Computed values

- cubic Pt7Cu (Fm-3m): WC E_f -0.07 eV atom⁻¹
- MgZn3S4 (P-43m), -4.5% biaxial strain in the (001) plane, other dimensions held: GW (G0W0@r2SCAN) computed smallest direct gap 4.265 eV [lab value: Zn0.75Mg0.25S (alloy, P63mc): band gap = 3.95 eV (film, 300 K, optical transmission)]